AuB2 [P6/mmm]
functional: WC
formation energy: 0.68 eV/atom

CaAuBi [P63mc]
functional: OFR2
remark: doubtful: it includes the strain energy of another functional's geometry
formation energy: -0.71 eV/atom

RhSnPb [Pba2], 2/2 superlattice
functional: PBEsol
density of states within about 0.4 eV of the Fermi energy: 0.431 states/eV per atom

RuInSn [P4/nbm], 2/2 superlattice
functional: r2SCAN
average volume per atom: 20.3 Å³/atom

LaTa2Sn2 [I4/mmm]
functional: r2SCAN
a: 4.252 Å
unit-cell parameter c: 13.31 Å
D_calc: 10.19 g/cm^3
mean nearest-neighbour (NN) spacing: 2.939 Å
mean Ta–neighbor distance (8 nearest neighbors): 2.923 Å

Fe3CoPdPt [P2/m], 2 + 2 superlattice
functional: PBEsol
D_calc: 11.66 g/cm^3
mean nearest-neighbour (NN) spacing: 2.462 Å
a: 4.377 Å
unit-cell edge length b: 10.82 Å
unit-cell parameter c: 6.398 Å
conventional unit cell angle β: 97.03 deg

NbMoW6 [Pmmm], 1/1 superlattice
functional: rev-vdW-DF2
density of states within about 0.4 eV of the Fermi energy: 0.470 states/eV per atom

FeCo2Zn [Fm-3m]
functional: LDA
net spin moment: 1.15 Bohr magnetons per atom

Ni2AsSe2, 2D form, bilayer, 180° twist, Se on top of As
functional: rev-vdW-DF2
calculated band gap Eg: 0.00 eV

Hf2Ru2SiGe [P-6m2], 1 + 1 superlattice
functional: AM05
formation energy: -0.66 eV/atom

lanthanum orthoferrite [Pm-3m]
functional: r2SCAN
net spin moment: 0.76 Bohr magnetons per atom
measured: LaFeO3 (orthorhombic perovskite, Pnma): saturation moment per atom = 0.0088 μB (single crystal, in a saturating field, weak ferromagnetic moment of canted antiferromagnet)

MgGeSbAs [I212121], 1/1 superlattice
functional: SG4
average volume per atom: 27.4 Å³/atom

Sr2La2CoRh [C2/m], 2/2 superlattice
functional: HSE06
density of states within about 0.4 eV of the Fermi energy: 0.712 states/eV per atom

ordered TiIrSi0.5Ge0.5 [P-6m2]
functional: MS-PBEl
density of states within about 0.4 eV of the Fermi energy: 0.632 states/eV per atom

Ta2VMn [P4/mmm]
functional: SevenNet-0 (machine-learned potential)
elastic stiffness c44: 34.46 GPa
frequency of the highest optical mode at Γ in the computed cell: 248.6 cm⁻¹
Voigt-Reuss-Hill Poisson ratio ν_VRH: 0.402
longitudinal wave speed cL in a polycrystal: 4.621 km s⁻¹
shear sound speed (polycrystalline): 1.871 km s⁻¹
θD from the mean sound velocity: 256.5 K

Ti3Pt [Pm-3n]
functional: PBEsol
formation energy: -0.68 eV/atom

indium monosulfide [Pnnm]
functional: r2SCAN+D4
average volume per atom: 24.1 Å³/atom
measured: volume = 23.29 Å³/atom (diffraction)

Co2ZrSi2 [I4/mmm]
functional: PBEsol
density of states within about 0.4 eV of the Fermi energy: 0.573 states/eV per atom

BaCaHg2Ge2 [P-6m2], 2 + 2 superlattice
functional: LDA
remark: doubtful
density of states within about 0.4 eV of the Fermi energy: 0.225 states/eV per atom

Hg2Mg4S2Te3Se [Cm]
functional: PET-OMAD-S (machine-learned potential)
average volume per atom: 28.9 Å³/atom

Fe4InGa [P-3m1], 2 + 2 superlattice
functional: PBEsol
net spin moment: 1.50 Bohr magnetons per atom

Ti2Cu3Ag3 [Pmm2], 1/1 superlattice
functional: EAM (force field)
bulk elastic modulus: 120 GPa

Sc3CuPt [P2/c], 2/2 superlattice
functional: HSE06
average volume per atom: 20.4 Å³/atom

CuAgC4N6 [Amm2], 2/2 superlattice
functional: M11
calculated band gap Eg: 8.97 eV